First-principles data

Calculations on monoclinic potassium tetratitanate (C2/m) (-2.4% uniaxial strain along [010]) with HSE06 yield a theoretical E_gap of 5.00 eV. Measurements on unstrained K2Ti4O9 (C2/m) find a band gap of 3.54 eV (optical absorption edge).
Calculations on Sb4Te3 (R-3m) (+2.4% uniaxial strain along [0001], other dimensions held) with rev-vdW-DF2 yield a theoretical E_gap of 0.00 eV.
Calculations on Rh2RuAl4 (R3m) (+1% biaxial strain in the (0001) plane) with HISS yield a theoretical E_gap of 0.00 eV.
With SCAN, we obtain for hexagonal strontium dibromide (P63/mmc) a theoretical E_gap of 3.38 eV.